DFT results

- alpha-trisilicon tetranitride (P31c): GFN1-xTB (tight binding) V/N 11 Å3/atom [measured: volume 10.49 Å³/atom (diffraction)]
- hexagonal InGaO3: SevenNet-l3i5 (machine-learned potential) V/N 12 Å3/atom [measured: volume 11.42 Å³/atom (diffraction)]
- CdCoSe2 (cadmium cobalt selenide) (Cm): MACE-MPA-0 (machine-learned potential) V/N 24 Å3/atom
- PbSi3C3Sn (P3m1), +1.5% uniaxial deformation along [11-20]: rev-vdW-DF2 (remark: doubtful: the cells may differ in a second way, such as a distortion that only some of them made, so their differences needn't come from the stated change) V/N 16 Å3/atom